DFT results

formula  space group  measured  functional  remark  enthalpy of formation [eV per atom]
IrCo₄Ni₃  P3m1  -  MACE-MPA-0 (machine-learned potential)  -  0.06
Sr₂BiF₂  I4/mmm  -  rev-vdW-DF2  doubtful: it includes the strain energy of another functional's geometry  -2.82
BaSrAg2Zn2  P-3m1  -  r2SCAN+SOC  doubtful: it includes the strain energy of another functional's geometry  -0.26
orthorhombic PtSi  Pnma  formation enthalpy = -120 kJ/mol (298.15 K)  AM05  doubtful: it includes the strain energy of another functional's geometry  -0.75
BaZrNb₂O₈  P3̄m1  -  WC  doubtful: it includes the strain energy of another functional's geometry  -2.98
Ta₄MoS₁₀  R3m  -  r2SCAN+D3(BJ)  -  -1.23
EuCrO3  Pnma  -  HSE  not the ground state; doubtful: it includes the strain energy of another functional's geometry  -2.69
La₂PtSn₂  C2/m  -  rev-vdW-DF2  doubtful: it includes the strain energy of another functional's geometry  -0.87
Mg2Zr5ScRu4  I4/mmm  -  r²SCAN  -  -0.45
ordered SrNi₂Mg₁.₅Zn₁.₅  Cmmm  -  AM05  doubtful: it includes the strain energy of another functional's geometry  -0.07
CaMg3O12  C2  -  r²SCAN  -  -1.32
HfZrN2  Pmmn  -  r²SCAN  -  -2.00